According to PET-OMat-S (machine-learned potential), YNb2Ge2 in I4/mmm has a Voigt–Reuss–Hill shear modulus of 38.19 GPa, a Young's modulus E in the Hill approximation of 103.7 GPa, an elastic constant C11 of 139.7 GPa, an elastic constant C12 of 132.5 GPa, an elastic constant C13 of 79.85 GPa and an elastic constant C33 of 237.9 GPa. According to r2SCAN0+SOC, Sr₂HfO₄ in Pbam, #55 has a theoretical minimum vertical band gap of 6.040 eV. At the DFT (PBEsol) level, MgV₂S₆ in C2/m, #12 (+3% biaxial strain in the (001) plane) shows a minimum optical phonon frequency ω_min at the Γ point (imaginary modes negative) of 68.62 1/cm. At the r2SCAN+SOC level, L12 FeCu₃ in Pm3̄m, #221 (remark: not the ground state) shows a N(E) within ~0.2 eV of E_F of 1.118 states/eV per atom, a maximum local spin moment of 3.002 μ_B and a magnitude of the largest atomic orbital magnetic moment of 0.070 μ_B. At the N12 level, D022 TaPd₃ in I4/mmm, #139 shows an E_form of -0.45 eV/atom. Experiment gives TaPd3 (I4/mmm) a formation enthalpy of -144.4 kJ/mol, or -0.3742 eV/atom (direct synthesis calorimetry at 1473 K). At the PET-OMat-S+D3(BJ) (machine-learned potential) level, AlP in P4₂/mnm, #136 (-3% biaxial strain in the (100) plane) shows a V/N of 20.5 Å³ per atom. At the PET-OMat-S (machine-learned potential) level, YIn₄P₅ in I4̄m2, #119 shows a minimum optical phonon frequency ω_min at the Γ point (imaginary modes negative) of 37.78 1/cm. According to r2SCAN meta-GGA, CdZnSSe in Pmm2, #25 (+1.2% biaxial strain in the (001) plane) has an a-axis lattice constant of 4.077 Å, a lattice parameter b of 4.128 Å, a c lattice constant of 5.741 Å, a theoretical density of 4.963 g cm⁻³, a mean nearest-neighbor separation of 2.444 Å and a minimum first-shell distance around Se of 2.465 Å. At the r2SCAN meta-GGA level, Ti2Mo2C3 in C2/m (+2.25% biaxial strain in the (001) plane, other dimensions held) (remark: without LO-TO splitting) shows a highest-frequency Γ mode without LO–TO splitting of 693 1/cm. At the r2SCAN meta-GGA level, Rb₂LuScS₄ in P2/m, #10 shows a static dielectric constant ε_0 of 12.4. According to WC, Ca2LaNbO6 in C2/m has a theoretical minimum vertical band gap of 3.209 eV. According to r2SCAN meta-GGA, V₂CSn in P6₃/mmc, #194 (on the lattice of V2CGe) has a N(E) within ~0.2 eV of E_F of 0.603 states/eV per atom.